Mn$_{3}$PbGe$_{2}$ (P6/mmm); DFT-HSE06; net spin moment 1.49 μ_B/atom
NbMoCo$_{6}$ (P$\bar{6}$m2); DFT (LDA); DOS near E$_{F}$ (about ±0.2 eV) 0.996 states/eV per atom
Hg2Ge2PAs3 (No. 5); DFT-PBEsol; average volume per atom 24.4 Å³/atom
TaO$_{2}$ (tantalum dioxide) (P2$_{1}$/c); SevenNet-0 (machine-learned potential); E$_{form}$ -2.64 eV atom⁻¹
Sb$_{2}$RuTiO$_{6}$ (C2/m); TPSS; average volume per atom 12.8 Å³/atom
Ti$_{2}$RuNiBi$_{2}$ (I$\bar{4}$2d), biaxially strained by +1.6% in the (001) plane; DFT-PBEsol; calculated electronic band gap 0.28 eV
NbRu2Al3 (P4/mmm), +2.25% shear strain between [001] and [100]; DFT-r2SCAN; DOS near E$_{F}$ (about ±0.2 eV) 0.665 states/eV per atom; strain energy 2.814 meV per atom; σ$_{shear}$ 2.799 GPa
Mg$_{4}$Ni$_{3}$In (P4/mmm); PET-OMat-S (machine-learned potential); bulk elastic modulus 74 GPa
BaIrPtO$_{6}$ (P312), biaxially strained by +1% in the (0001) plane, cell otherwise fixed; DFT-r2SCAN; net spin moment 0.33 μ_B/atom
InGa3P2Sb2 (Cmm2); DFT-r2SCAN; average volume per atom 25.7 Å³/atom
YCoZn$_{4}$ (F$\bar{4}$3m), pressure: 10 GPa; DFT-r2SCAN; a-axis lattice constant 6.964 angstrom; crystal density 8.050 g/cm3; mean distance to the closest neighbouring atom 2.586 angstrom; d$_{min}$(Co–first shell) 2.884 angstrom; distance from Co to its farthest first-shell neighbor 3.016 angstrom; change in cell volume -7.432 %
SiS$_{2}$ (silicon disulfide) (P6$_{3}$22); DFT-PBEsol; average volume per atom 27.7 Å³/atom; vs measured: SiS2 (I-42d): volume = 21.34 Å³/atom (diffraction)
LaFCl2 (R3m), at 8 GPa; r²SCAN+D3(BJ) (remark: doubtful: two programs disagree under rev-vdW-DF2); CBM effective mass 1.07 m₀
Zr2AuAl (I4/mmm); LAK; average volume per atom 20.0 Å³/atom
C$_{38}$H$_{40}$Cl$_{6}$N$_{6}$O$_{2}$S$_{2}$ (P$\bar{1}$), pressure: 2 GPa; DFT (LDA) (remark: doubtful); CBM effective mass 1.39 m₀
FeNi$_{5}$ (Cmmm); MEAM (force field); average volume per atom 11.1 Å³/atom
ZrNbRu$_{2}$Co$_{2}$ (Imm2), lattice parameters set to TiNbRu$_{2}$Co$_{2}$ values; DFT-r2SCAN; mean distance to the closest neighbouring atom 2.547 angstrom; average of the 16 shortest interatomic distances from the Zr site 2.895 angstrom
Sr$_{2}$AlNbO$_{6}$ (strontium aluminum niobate) (Fm$\bar{3}$m), biaxially strained by +1.5% in the (111) plane; BEEF-vdW (remark: doubtful: the result may have an error that comes from the set-up or the analysis); hole effective mass (harmonic mean over directions) 1.291 m₀
NaAuO$_{2}$ (sodium aurate) (Cmcm), uniaxial strain ε = +3% along [010]; AM05; strain energy 4.189 meV per atom; stress along the uniaxial loading direction (positive for tension) 2.835 GPa
2H-ScCuO2 (P63/mmc), +1.5% uniaxial strain along [0001]; DFT-PBEsol; average volume per atom 12.7 Å³/atom; vs measured: unstrained ScCuO2 (P63/mmc): volume = 12.74 Å³/atom (290 K, diffraction)
PuPb (Cmmm); DFT-r2SCAN; E$_{form}$ -0.53 eV atom⁻¹
ordered BaPd$_{2}$As$_{1.5}$Sb$_{0.5}$ (P$\bar{4}$m2); HSE12s; DOS near E$_{F}$ (about ±0.2 eV) 0.468 states/eV per atom
Hf$_{5}$SnSi$_{2}$ (I4/mcm); PET-OMat-S (machine-learned potential); E$_{form}$ -0.62 eV atom⁻¹
VFe$_{2}$C (Pna2$_{1}$); DFT-PBEsol; net spin moment 0.28 μ_B/atom